Calculated properties

At the vdW-DF-C09 level, a Cd atom occupying a Ga lattice site (site 3 of 4) in monoclinic Ga8PAs7 (space group P2) (substitution level 1/16) shows a calculated largest spacing between adjacent energy levels near the Fermi level of 0.546 eV and a calculated energy gap between occupied and unoccupied states of 0.000 eV.
According to HSE06 hybrid DFT, a neutral missing Cd atom (site 2 of 5) in trigonal MgCd5STe5 (space group P3m1) (calculated in a cell of 36 atoms) has a calculated largest spacing between adjacent energy levels near the Fermi level of 1.159 eV, a calculated energy gap between occupied and unoccupied states of 0.000 eV and a largest local magnetic moment (spin contribution) of 0.069 μB.
At the HSE06 hybrid DFT level, Na substituting for Ca in KCaCl3 (space group Cmcm) (1 in 6) (remark: doubtful: the step to a band edge, which was taken from another method's bands, may not hold here) shows a calculated largest spacing between adjacent energy levels near the Fermi level of 6.141 eV.
According to HSE06 hybrid DFT, a Rh atom occupying a Co lattice site in tetragonal LaCoC2 (space group P4_1) (dopant: Rh, 12.5%) has a calculated largest spacing between adjacent energy levels near the Fermi level of 0.266 eV and a calculated energy gap between occupied and unoccupied states of 0.266 eV.
According to HSE06 hybrid DFT, a Ga atom occupying a Ge lattice site (next to 3 S) in rhombohedral Ge5SSe3Te (space group R3m) (substitution level 1/20) has a calculated largest spacing between adjacent energy levels near the Fermi level of 0.448 eV and a calculated energy gap between occupied and unoccupied states of 0.000 eV.
At the DD-r2SCANH level, trigonal ScInGaN3 (space group P3m1) shows a calculated largest spacing between adjacent energy levels near the Fermi level of 2.209 eV and a calculated energy gap between occupied and unoccupied states of 2.209 eV.
At the r2SCAN+rVV10 level, Al on a lattice site (site 1 of 4) in monoclinic silicon (space group C2/m) (dopant: Al, 6.25%) shows a calculated largest spacing between adjacent energy levels near the Fermi level of 0.450 eV and a calculated energy gap between occupied and unoccupied states of 0.000 eV. When undoped Si (Fd-3m) is measured, the band gap is 1.11 eV (300 K).
According to HISS, a neutral missing P atom (site 2 of 2) in tetragonal KNaMg2P2 (space group P4mm) (calculated in a cell of 24 atoms) (remark: doubtful: the k-mesh, or the interpolation on it, may be too coarse) has a calculated largest spacing between adjacent energy levels near the Fermi level of 1.089 eV, a M_tot per cell of 0.250 μB and a largest local magnetic moment (spin contribution) of 0.051 μB.
At the r2SCAN meta-GGA level, rhombohedral Ga3Al5P2As6 (space group R3m) shows a calculated largest spacing between adjacent energy levels near the Fermi level of 1.486 eV and a calculated energy gap between occupied and unoccupied states of 1.486 eV.
According to PBEsol0, an Ir atom occupying a Co lattice site in cubic TaCoCuAl (space group F-43m) (substitution level 1/8) has a calculated largest spacing between adjacent energy levels near the Fermi level of 0.976 eV and a calculated energy gap between occupied and unoccupied states of 0.976 eV.
At the HSEsol level, a free-standing 2D crystal of boron monoselenide shows a calculated largest spacing between adjacent energy levels near the Fermi level of 3.786 eV and a calculated energy gap between occupied and unoccupied states of 3.786 eV.
At the HSE06 hybrid DFT level, a neutral missing Mg atom (site 1 of 2) in trigonal MgHg2Te3 (space group P3m1) (calculated in a cell of 48 atoms) (remark: doubtful: the moment doesn't fit the electron count, so bands are partly filled on this k-mesh) shows a calculated largest spacing between adjacent energy levels near the Fermi level of 0.459 eV, a calculated energy gap between occupied and unoccupied states of 0.000 eV, a M_tot per cell of 1 μB and a largest local magnetic moment (spin contribution) of 0.121 μB.
At the DFT-LDA level, a Hg atom occupying a Cd lattice site in zinc-blende cadmium selenide (substitution level 1/16) shows a calculated largest spacing between adjacent energy levels near the Fermi level of 0.208 eV and a calculated energy gap between occupied and unoccupied states of 0.208 eV. Experimentally, undoped CdSe (zincblende, F-43m) has a band gap of 1.7 eV (300 K).
At the TASK level, monoclinic Ba4Sr2O5N (space group C2) (near configuration) shows a calculated largest spacing between adjacent energy levels near the Fermi level of 1.282 eV and a calculated energy gap between occupied and unoccupied states of 0.187 eV.
According to WC, a Pt atom occupying a Li lattice site (site 3 of 3) in beta-lithium orthotantalate (space group C2/c) (substitution level 1/12) (remark: doubtful) has a calculated largest spacing between adjacent energy levels near the Fermi level of 0.708 eV. As measured, undoped Li3TaO4 (C2/c) has a smallest direct gap of 4.85 eV (diffuse reflectance).
At the PBE0 level, a Hg atom occupying a Ga lattice site in alpha-gallium(III) oxide (space group R-3c) (substitution level 1/16) shows a calculated largest spacing between adjacent energy levels near the Fermi level of 2.870 eV, a calculated energy gap between occupied and unoccupied states of 0.000 eV, a M_tot per cell of 1 μB and a largest local magnetic moment (spin contribution) of 0.202 μB. In the lab, undoped Ga2O3 (α, corundum, R-3c) shows a band gap of 5.1 eV.
At the vdW-DF3-opt1 level, orthorhombic KHgC2N2I (space group Cmcm) shows a calculated largest spacing between adjacent energy levels near the Fermi level of 2.499 eV and a calculated energy gap between occupied and unoccupied states of 2.499 eV.
At the HISS level, Zr substituting for Sc in KNa2ScBr6 (space group R3) (1 in 4) shows a calculated largest spacing between adjacent energy levels near the Fermi level of 2.994 eV, a calculated energy gap between occupied and unoccupied states of 2.431 eV, a M_tot per cell of 1 μB and a largest local magnetic moment (spin contribution) of 0.727 μB.
According to HSE06 hybrid DFT, a neutral Ga-on-Al antisite in orthorhombic Ga3AlP4 (space group I2_12_12_1) (calculated in a cell of 32 atoms) has a calculated largest spacing between adjacent energy levels near the Fermi level of 2.296 eV and a calculated energy gap between occupied and unoccupied states of 2.296 eV.
According to WC, a Ge atom occupying a Nb lattice site in fergusonite lutetium niobate (substitution level 1/4) has a calculated largest spacing between adjacent energy levels near the Fermi level of 3.517 eV and a calculated energy gap between occupied and unoccupied states of 0.000 eV.
At the r2SCAN+D3(BJ) level, a Hf atom occupying a Sr lattice site in tausonite (STO) (substitution level 1/8) (remark: doubtful: the moment doesn't fit the electron count, so bands are partly filled on this k-mesh) shows a calculated largest spacing between adjacent energy levels near the Fermi level of 2.622 eV and a calculated energy gap between occupied and unoccupied states of 0.000 eV. In the lab, undoped SrTiO3 (perovskite, Pm-3m) shows a band gap of 3.25 eV (indirect).
According to HSE06 hybrid DFT, a Pb atom occupying an In lattice site (site 3 of 3) in orthorhombic Sc4In3N7 (space group Imm2) (substitution level 1/6) has a calculated largest spacing between adjacent energy levels near the Fermi level of 1.121 eV and a calculated energy gap between occupied and unoccupied states of 0.000 eV.
At the mBJ level, a Sr atom occupying a Ba lattice site in beta-BaCu2S2 (substitution level 1/5) (remark: doubtful) shows a calculated largest spacing between adjacent energy levels near the Fermi level of 1.250 eV. In experiments on undoped BaCu2S2 (phase not stated), the band gap is 2.3 eV.
At the DFT-LDA level, a Te atom occupying a Sb lattice site in trigonal GaAl5As5Sb (space group P3m1) (substitution level 1/4) shows a calculated largest spacing between adjacent energy levels near the Fermi level of 0.394 eV and a calculated energy gap between occupied and unoccupied states of 0.000 eV.